| compound | symmetry | system | method | volume [Å³ per atom] | expt. |
|---|---|---|---|---|---|
| C6H12N2O8 | P-1 | at 6 GPa | HSE06+D3 | 7.0 | C6H12N2O8 (P-1) at ambient pressure: volume = 8.99 Å³/atom (120 K, diffraction) |